formula, space group, system, expt., theory, remark, result
orthorhombic SbF₃ (antimony trifluoride), "Cmcm, No. 63", -, SbF3 (Ama2): volume 16.76 Å³/atom (diffraction), MS2, -, cell volume per atom 14.8 Å3/atom
tetragonal S₅Sn₄, "I4/m, No. 87", ε_biax = +1.2% in the (110) plane, -, DFT (PBEsol), without LO-TO splitting, highest phonon wavenumber at q = 0 (without LO–TO splitting) 204 cm^-1
orthorhombic WO₃ (tungsten trioxide), "Pbcm, No. 57", -, "WO3 (P21/c): formation enthalpy -842.9 kJ/mol, or -2.184 eV/atom", DFT (r2SCAN), -, enthalpy of formation -2.31 eV per atom
hexagonal ZnTe (zinc telluride), "P6₄22, No. 181", -, ZnTe (F-43m): volume 28.08 Å³/atom (diffraction), PET-OMAD-S (machine-learned potential), -, cell volume per atom 25.2 Å3/atom
rhombohedral BiFeLa₃, "R3m, No. 160", "(0001) biaxial strain, ε_∥ = +2%, ε_⊥ = 0", -, DFT (r2SCAN), -, mean nearest-neighbour distance 2.742 Å; d_min(Bi–first shell) 3.748 Å; distance from bismuth to the furthest atom in its first coordination sphere 3.793 Å
tetragonal ordered InAs₀.₈Sb₀.₂, "I4̄m2, No. 119", +1.6% axial strain in the [001] direction, -, PET-OMAD-S+D3(BJ) (machine-learned potential), -, softest optical mode frequency at q = 0 (negative if unstable) 34.12 cm^-1
monoclinic CdCu₂S₄Si, "Pc, No. 7", with the lattice vectors of Cu₂ZnSiS₄, -, DFT (PBEsol), without LO-TO splitting, highest phonon wavenumber at q = 0 (without LO–TO splitting) 547 cm^-1
La2YSc, Pmmm, -, -, DFT (PBEsol), doubtful: it relaxed to a cell whose proportions differ from the given one's by over 8%, computed E_gap 0.00 eV
tetragonal CuFe₂V, "I4̄m2, No. 119", with the lattice vectors of VCuPd₂, -, MACE-MPA-0 (machine-learned potential), without LO-TO splitting, highest phonon wavenumber at q = 0 (without LO–TO splitting) 166 cm^-1
tetragonal AgCsSe₂Zn, "I4̄m2, No. 119", -, -, r2SCAN+D3(BJ)-ATM, -, cell volume per atom 26.7 Å3/atom
orthorhombic Au₆Hg₂Pt₃Zn, "Cmm2, No. 35", -, -, DFT (r2SCAN), -, D(E) averaged from about 0.4 eV below to about 0.4 eV above E_F 0.299 states/eV per atom
hexagonal B₂BaPt₃, "P6/mmm, No. 191", -, -, r2SCAN+SOC, -, D(E) averaged from about 0.2 eV below to about 0.2 eV above E_F 0.379 states/eV per atom
rhombohedral ordered GaP₀.₂₅Sb₀.₇₅, "R3m, No. 160", -, -, rMS-RPBEl, doubtful: it includes the strain energy of another functional's geometry, enthalpy of formation -0.15 eV per atom
Hg5S3Te2, Imm2, -, -, PET-OMat-S (machine-learned potential), -, softest optical mode frequency at q = 0 (negative if unstable) 15.52 cm^-1
cubic AlCuNbNi, "F4̄3m, No. 216", -, -, TPSS, -, computed E_gap 0.00 eV
tetragonal La₃RuZn₂, "P4/mmm, No. 123", ε_biax = -2.4% in the (001) plane, -, PBEsol+DMFT, -, computed E_gap 0.00 eV